Rb6BiAs (P4/mmm)
functional: PBE+D3
volume: 42.7 Å³/atom

Ga1 In1 S2 (R3m), +1% biaxial strain in the (0001) plane
functional: MACE-MPA-0+D3(BJ) (machine-learned potential)
volume: 24.7 Å³/atom

CaBe2Ge2-type SrPt2As2, -1.5% biaxial strain in the (001) plane
functional: DFT (PBEsol)
volume: 19.4 Å³/atom

cubic antiperovskite Ca3SnO, -0.75% biaxial strain in the (001) plane
functional: optB86b-vdW
volume: 21.8 Å³/atom
experimental value: unstrained Ca3SnO (Pm-3m): volume = 22.59 Å³/atom (diffraction)